When FeO (space group Fddd) is calculated with r²SCAN+U, the mean atomic volume is 15.4 Å3/atom. Experimentally, FeO (R-3m) has a volume of 10.04 Å³/atom (12 K, diffraction).